| formula | symmetry | experiment | method | volume [Å³ per atom] |
|---|---|---|---|---|
| S4 Sn1 Zr1 | I-4m2 | - | DFT-PBEsol | 26.3 |
| NaGe2N3 | Cmc21 | - | DFT-PBE | 12.7 |
| AlGa2P3 | Cmc21 | - | MACE-MPA-0 (machine-learned potential) | 21.0 |
| Al2InGaTeSe3 | Cm | - | r2SCAN+D3(BJ)-ATM | 27.7 |
| Be2Zn3Se2Te3 | Cm | - | DFT-PBE | 24.5 |
| K2PdCl6 | Fm-3m | volume = 24.86 Å³/atom (diffraction) | PET-OMat-S+D3(BJ) (machine-learned potential) | 25.2 |
| Co2 Ge1 Si1 | P21 | - | SevenNet-l3i5+D3(BJ) (machine-learned potential) | 11.3 |
| NbSe2 | P63/mmc | volume = 21.44 Å³/atom (diffraction) | optB88-vdW | 23.1 |